C28H32O4S2 (P-1): calculated and measured properties

Volume: calculated: r²SCAN+rVV10 9.01 Å³/atom | lab: 9.65 Å³/atom (180 K, diffraction)